Calculated properties

DFT-PBEsol run on SiC7 [P-43m], +2% (001) biaxial strain finished: lowest Γ-point phonon frequency excluding acoustic modes (imaginary reported as negative) = 515.5 cm-1, ε∞ (isotropic average) = 6.590
PET-OMat-S (machine-learned potential) run on Mn3NiN (manganese nickel nitride) [P4/mmm], uniaxial strain ∥ [110]: +1% finished: mean atomic volume = 11 Å³ per atom; vs experiment: unstrained Mn3NiN (Pm-3m): volume 11.74 Å³/atom (diffraction)
optB88-vdW run on HfMnCo intermetallic [Imma] (remark: not the ground state) finished: magnetization M = 0.4 Bohr magnetons per atom
RPBE run on HfTi3N2 (hafnium titanium nitride) [Amm2], uniaxial strain ∥ [010]: -0.5% finished: DOS near EF (about ±0.2 eV) = 0.503 states/eV per atom, ΔE vs. the undeformed cell = 0.331 meV atom⁻¹, uniaxial tensile stress (negative in compression) = -1.468 GPa
DFT-r2SCAN run on ZrTiV2N4 [P2/m], +1.2% biaxial strain in the (001) plane (remark: doubtful) finished: mean atomic volume = 10 Å³ per atom
DFT (LDA) run on SbGa2AlN4 [Pm] finished: mean atomic volume = 12 Å³ per atom
DFT (LDA) run on InGaAl2O6 (indium gallium aluminum oxide) [Cm], -1% (001) biaxial strain finished: CBM effective mass = 0.30 m0
DFT-PBEsol run on NbWMo2S8 (niobium tungsten molybdenum sulfide) [Pmm2], at a pressure of 6 GPa (remark: doubtful) finished: DOS near EF (about ±0.4 eV) = 0.232 states/eV per atom
DFT (LDA) run on Ti4NiCu3Al4 [Pm] finished: magnetization M = 0.1 Bohr magnetons per atom
DFT-PBEsol run on double perovskite Cs2AgInBr6 [Fm-3m] (remark: doubtful) finished: arithmetic mean of the Voigt and Reuss shear moduli = 7.08 GPa, Young's modulus (Voigt–Reuss–Hill average) = 19.62 GPa, elastic stiffness c11 = 34.55 GPa, elastic stiffness c12 = 25.76 GPa, elastic stiffness c44 = 9.74 GPa, Voigt-Reuss-Hill Poisson ratio ν_VRH = 0.386
PBE0@PBE run on Pb2ZrSnO6 [R3m], +1.6% biaxial strain in the (0001) plane, other dimensions held (remark: doubtful: the step to a band edge, which was taken from another method's bands, may not hold here) finished: calculated minimum direct band gap = 5.215 eV
DFT-PBEsol run on TaVSe5 (tantalum vanadium selenide) [C2/m] finished: mean atomic volume = 36 Å³ per atom